compound	symmetry	case	experiment	functional	result
SrMgO2	P4/mmm	-	-	DFT (r2SCAN)	calculated band gap Eg 2.55 eV
fluorite CdF2	Fm-3m	at 2.5 GPa	CdF2 (Fm-3m) at ambient pressure: volume 13.03 Å³/atom (diffraction)	WC	cell volume per atom 12.8 Å³ per atom
A15 V3Co	-	-	-	DFT-PBEsol	cell volume per atom 12.1 Å³ per atom
Nb2VCN2	I4mm	-	-	DFT-PBEsol	minimum optical phonon frequency ω_min at the Γ point (imaginary modes negative) 103.3 cm^-1
2H-SnS2	-	-2.25% uniaxial strain along [1-100], other dimensions held	unstrained SnS2 (CdI2 type, P-3m1): smallest direct gap 2.88 eV (single crystal, forbidden direct transitions, optical absorption)	r2SCAN+D3(BJ)	calculated smallest direct gap 2.207 eV
TiAl3-type TaGa3	-	-	-	DFT-PBEsol	elastic tensor component C13 72.55 GPa; elastic tensor component C33 264.3 GPa; elastic tensor component C44 77.16 GPa; VRH Poisson's ratio 0.246; polycrystalline longitudinal elastic wave velocity vl 4.951 km s⁻¹; polycrystalline transverse sound velocity 2.873 km s⁻¹
ordered Ta0.5Nb0.5	P4/nmm	on the lattice of TaMo	-	DFT-PBE	calculated band gap Eg 0.00 eV
WMo3	P2/m	-	-	DFT-PBEsol	bulk resistivity at room temperature 5.4 μΩ·cm
half-Heusler YNiBi	-	-	-	DFT-PBEsol	calculated band gap Eg 0.20 eV
alpha-Ca	-	at 3 GPa	-	DFT (LDA)	average vF 2.691 10⁵ m/s
hcp Y	P6_3/mmc	-	bulk modulus 40 GPa (hcp, equation of state fit)	DFT-PBEsol	B0 42 GPa
ordered Ga0.5Al0.5N	P4/mmm	+2.4% biaxial strain in the (001) plane	-	DFT-PBEsol	B0 218 GPa
Li	Fm-3m	-	Li (Im-3m): plasma energy 6.4 eV (Drude fit to optical data), Poisson's ratio 0.381 (acoustic pulse-echo)	DFT-PBEsol	elastic tensor component C44 11.44 GPa; direction-averaged Drude plasma frequency 6.647 eV; directionally averaged resistivity–mean free path product 9.378 10⁻¹⁶ Ω m²; VRH Poisson's ratio 0.318
MgGeN2	R-3m	-	-	DFT-PBEsol	B0 198 GPa
delafossite CuAlO2	R-3m	-	a = 2.863, c = 16.979 Å (diffraction), density 5.104 g/cm³ (rhombohedral, X-ray)	DFT-PBEsol	lattice constant a 2.850 Å; unit-cell parameter c 16.93 Å; mass density 5.124 g cm⁻³; mean distance to the closest neighbouring atom 1.868 Å
CdHgSeTe	R3m	-	-	DFT-PBE	cell volume per atom 33.3 Å³ per atom